{"formula": "SiF₄", "sg": "No. 217", "case": "at 2 GPa", "xc": "rVV10", "average volume per atom [A^3/atom]": 13.5, "experimental value": "SiF4 (I-43m) at ambient pressure: volume 15.83 Å³/atom (diffraction)"}
{"formula": "Li₅Se", "sg": "No. 189", "xc": "MACE-MPA-0 (machine-learned potential)", "min. optical phonon freq. at Γ (imag. as negative) [cm⁻¹]": -43.27}